Calculated properties

Formula  Symmetry  Case  Theory  Remark  Result  expt.
1T-hafnium diselenide  No. 164  -  r2SCAN+rVV10  without LO-TO splitting  highest phonon wavenumber at q = 0 (without LO–TO splitting) 222 cm⁻¹  -
ZrN  P63/mmc  +2.25% shear strain between [11-20] and [0001]  r2SCAN  -  average DOS within approximately ±0.2 eV of the Fermi level 0.262 states/eV per atom  -
Pb₄SSeTe₂  No. 12  -  PET-OMAD-S (machine-learned potential)  without LO-TO splitting  highest phonon wavenumber at q = 0 (without LO–TO splitting) 162 cm⁻¹  -
SnCsBrI₂ perovskite  No. 123  +0.75% biaxial strain in the (001) plane  r2SCAN  -  calculated smallest direct gap 0.524 eV  SnCsBrI2 (alloy, Pm-3m): band gap 1.41 eV (film, 295 K, diffuse reflectance)
GeSi₇  No. 146  +1.6% biaxial strain in the (0001) plane  PET-OMat-S (machine-learned potential)  -  energy relative to the unstrained structure 4.769 meV atom⁻¹; half-trace of the in-plane stress tensor (compression negative) 2.479 GPa  -
InCu₂  No. 194  on the lattice of Au2In  r2SCAN  -  average nearest-neighbor distance 2.806 Å; avg. 1NN shell distance (Cu site) 3.041 Å  -
AlVNa₂O₄  No. 12  spins alternating (010) planes  PBE  -  calculated energy gap 0.00 eV  -
VW₂Si₆  No. 12  -  PBE  -  average DOS within approximately ±0.2 eV of the Fermi level 0.315 states/eV per atom  -